Cs2Na2OIBr (I4mm) by LDA (remark: doubtful: it includes the strain energy of another functional's geometry) → enthalpy of formation -1.6 eV/atom
rutile SnO2 (P42/mnm), -0.75% biaxial strain in the (100) plane by HISS (remark: without LO-TO splitting) → highest phonon wavenumber at q = 0 (without LO–TO splitting) 820 cm^-1 [experiment: unstrained SnO2 (P42/mnm): highest zone-centre phonon = 781 cm⁻¹ (Raman)]